DFT results

When a Pb dopant on an Ag site in AgBS2 (space group No. 122) (25% Pb-doped) is calculated with PBE, the unit-cell parameter a is 5.657 angstrom, the unit-cell edge length c is 8.437 angstrom, the mean dopant–neighbour distance over the 4 closest atoms is 2.883 angstrom and the volumetric strain based on volume per atom is 2.799 %. We ran LDA on CdSb(001) surface (space group No. 61) (thickness t = 13.1 Å) and found that its IP is 4.64 eV. When Pt substituting for Ni in NiCuAl (space group P3m1) (1 in 9) is calculated with r2SCAN+rVV10 (remark: doubtful: it includes the strain energy of another functional's geometry), the energy of substitution is -0.89 eV. We ran optB88-vdW on the (0001) surface of Co3Si (space group P63/mmc) (5.9 Å film) and found that its near-Fermi-level density of states (DOS, window half-width ≈ 0.2 eV) is 1.730 states/eV per atom. We ran HSE06 on a neutral Sn vacancy defect (site 1 of 3) in HfO8Sn3 (space group No. 47) (24-atom supercell) and found that its calculated highest occupied to lowest unoccupied eigenvalue gap is 0.786 eV, its total spin moment ms of the cell is 4 μB and its maximum site-projected spin moment is 0.592 μB. We ran rev-vdW-DF2 on a two-dimensional (2D) nanosheet of MoSeTe (space group No. 164) (2L) and found that its mean nearest-neighbour distance is 2.609 angstrom, its thickness t measured between outermost atomic centres is 10.45 angstrom and its average interlayer spacing is 7.033 angstrom. When fluorite CdF2(110) surface (space group No. 225) (thickness t = 9.4 Å) is calculated with HSE06@PBE, the calculated energy band gap is 5.14 eV. Experiment gives bulk CdF2 (Fm-3m) a band gap of 8.0 eV (approximate). We ran MACE-MPA-0 (machine-learned potential) on a Si dopant on an As site in ordered GaP0.75As0.25 (space group No. 166) (substitution level 1/4) and found that its energy of substitution is 0.51 eV. We ran PBEsol on a neutral Mg vacancy defect (9-fold site) in AgMgY (space group No. 157) (27-atom supercell) and found that its near-Fermi-level density of states (DOS, window half-width ≈ 0.4 eV) is 0.906 states/eV per atom. When ordered Sb2Te2.5Se0.5(010) surface (space group No. 8) (thickness t = 8.5 Å) is calculated with PBEsol, the IP is 4.87 eV. We ran PBE+D3(BJ) on a neutral In vacancy (6-fold site) in Zn3In2S6 (space group P3m1) (33-atom cell) (remark: doubtful: the moment doesn't fit the electron count, so bands are partly filled on this k-mesh) and found that its calculated widest band gap in the vicinity of the Fermi level is 0.601 eV and its calculated highest occupied to lowest unoccupied eigenvalue gap is 0.000 eV. Experimentally, Zn3In2S6 (P3m1) has an optical gap of 2.74 eV (extrapolated as for an indirect gap, at room temperature, by diffuse reflectance, on a powder). We ran PBE+D3(BJ) on BiSbSe2Te (space group No. 160) and found that its mh* (harmonic average over directions) is 0.123 m_0.